DFT results

According to HSEsol, GaF3 in R-3c has a theoretical least direct gap of 7.76 eV. Experimentally, it has a band gap of 9.6 eV (rhombohedral). At the r²SCANh level, Ag2KSbS3 in P-1 shows a theoretical least direct gap of 2.65 eV. According to G₀W₀@r²SCAN, plus r²SCAN's shift by spin-orbit coupling, Tl3TaS4 in I-43m (on the r2SCAN+rVV10 structure) has a theoretical least direct gap of 3.26 eV. Experiment gives it an optical gap of 2.6 eV (optical transmittance edge). According to HSEsol, scheelite-type WBaO4 has a theoretical least direct gap of 6.45 eV. At the PBEsol level, Rb3Ti3O(PO4)3(P2O7) in Pca21 shows a theoretical least direct gap of 2.80 eV. Experiment gives it a band gap of 3.54 eV (orthorhombic, UV-Vis diffuse reflectance). According to r2SCAN, tetragonal scheelite VBiO4 has a theoretical least direct gap of 2.49 eV. At the PBE0 level, perovskite ScPrO3 (remark: 4f levels left out) shows a theoretical least direct gap of 6.86 eV. Measurements on it find a band gap of 4.74 eV. At the optB86b-vdW level, NaSi3BO8 in P-1 shows a theoretical least direct gap of 5.38 eV. At the rVV10 level, galenobismutite (Bi2PbS4) shows a theoretical least direct gap of 1.10 eV. According to RPBE, jeppeite (Ti6K2O13) has a theoretical least direct gap of 2.88 eV. Measurements on it find a band gap of 3.5 eV (powder). According to revPBE+D3, monoclinic ZrO2 in P21/c has a theoretical least direct gap of 3.76 eV. As measured, it has a smallest direct gap of 5.3 eV (monoclinic, electron energy loss spectroscopy). At the DD-RSH-CAM with spin-orbit coupling level, cotunnite-type SnCl2 in Pnma (on the r2SCAN+rVV10 structure) shows a theoretical least direct gap of 4.79 eV. In the lab, it shows a band gap of 3.9 eV. At the r²SCAN0 level, potassium niobium oxide (K4Nb6O17) in Pna2_1 (with r2SCAN cell and atomic positions) shows a theoretical least direct gap of 5.40 eV. When it is measured, the band gap is 3.4 eV (layered structure). According to AM05, SrIn2O4 in Pnma has a theoretical least direct gap of 2.06 eV. Experiment gives it a band gap of 3.6 eV (tunnel structure). At the HSE06 level, antifluorite K2S shows a theoretical least direct gap of 3.47 eV. According to r²SCANh, α-Rh2O3 (with r2SCAN cell and atomic positions) has a theoretical least direct gap of 2.19 eV. When Rh2O3 (III, Pbca) is measured, the band gap is 1.2 eV.